Simulation summary

* (100) Ga₃As₂Sb surface in I-4m2, thickness t = 6.2 Å: DFT-PBEsol average nearest-neighbour interatomic distance 2.499 Å, film thickness (nucleus to nucleus) 4.843 Å, closest atom–atom distance 2.460 Å
* MoWO6 in P4mm: MACE-MPA-0 (machine-learned potential) highest phonon frequency at q = 0 for the cell used in the calculation 964.4 1/cm
* β-Ag2Te in P21/c, (001) surface, 15.2 Å film: hybrid DFT (HSE06) calculated E_gap 0.33 eV; vs lab value: Ag2Te (P21/c): band gap = 0.03 eV (p-type sample, from transport analysis assuming acoustic phonon scattering (r = 0))
* (010) stannous sulfide surface in Pnma, thickness t = 8.0 Å: revTPSS E_vac − E_CBM 3.97 eV; vs lab value: SnS (Pnma): electron affinity = 3.65 eV (single crystal, 300 K, XPS and IPES)
* Mo in Im-3m, (110) surface, 4.4 Å film: DFT-PBE DOS near EF (about ±0.2 eV) 1.074 states/eV per atom
* CdSnO3 in C2/m: PBE+D3 electron effective mass m* 0.14 m_0
* sinoite (disilicon dinitride oxide), (010) facet, thickness t = 8.3 Å: MACE-MPA-0 (machine-learned potential) γ_surf 1.96 J/m²
* rutile nickelous fluoride, neutral hydrogen interstitial, Ni-rich limit, 24-atom supercell: DFT-PBE formation energy E_f 1.27 eV
* SnGeBi₄Te₈ in Cm, 2D sheet, 1-layer-thick film: HSE06@PBE (remark: doubtful) E_vac − E_CBM 4.76 eV
* (110) tetragonal silver gallium disulfide surface, thickness t = 5.9 Å: AM05 (remark: doubtful: it includes the strain energy of another functional's geometry) γ_surf 0.40 J/m²
* (100) Cu₂SrO₃ surface in Pmmn, thickness t = 7.9 Å: DFT-PBEsol average nearest-neighbour interatomic distance 1.982 Å, film thickness (nucleus to nucleus) 6.048 Å, closest atom–atom distance 1.863 Å
* SnSi₂Ge₃ in I-4m2: DFT-PBEsol unit-cell parameter a 4.045 Å, length of lattice vector c 17.29 Å
* rock-salt PbSe in Fm-3m, (110) surface, 11.0 Å film: revTPSS ionization energy 4.49 eV
* Hf3TiC4 in R-3m, neutral Hf vacancy (site 1 of 2), 32-atom cell, from the pure elements: DFT-PBE formation energy E_f 9.26 eV
* (010) Ru₂WZr₃Si₃ surface in Amm2, thickness t = 5.9 Å: DFT-PBE electron work function 4.00 eV
* HgCdSeTe in R3m: DFT-PBEsol average volume per atom 31.4 Å^3/atom
* Al₂AsP in P-4m2, selenium at the phosphorus position, site fraction 1/8: DFT-PBE calculated largest energy gap near the Fermi level 1.384 eV, calculated energy gap between occupied and unoccupied states 0.000 eV
* PtTiZr₂Si₄ in Pm, neutral platinum-on-silicon antisite (next to 2 Pt, 3 Si, 1 Ti and 4 Zr), pure-element reservoirs, 32-atom supercell: PET-OMat-S (machine-learned potential) formation energy E_f -0.97 eV
* (11-20) GeSnSSe surface in R3m, thickness t = 6.0 Å: DFT (LDA) ionization energy 4.65 eV
* 4H-carborundum in P6₃mc: mBJ calculated largest energy gap near the Fermi level 3.176 eV, calculated energy gap between occupied and unoccupied states 3.176 eV; vs lab value: band gap = 3.26 eV (4H polytype)
* (111) MnCo₃ surface in Pm-3m, thickness t = 5.9 Å: PET-OMat-S (machine-learned potential) γ_surf 2.34 J/m²
* (11-20) Si₂CGe surface in R3m, thickness t = 8.3 Å: PET-OMAD-S (machine-learned potential) (remark: doubtful: the cell, or its vacuum, may be too small for this result) γ_surf 0.66 J/m²
* ZrSnS4, sheet: DFT-PBE E_vac − E_CBM 6.32 eV
* SnAu in Cmcm, at a (11-20) biaxial strain of -1.5%: DFT-PBEsol unit-cell parameter a 4.412 Å, unit-cell edge length b 7.397 Å, length of lattice vector c 5.451 Å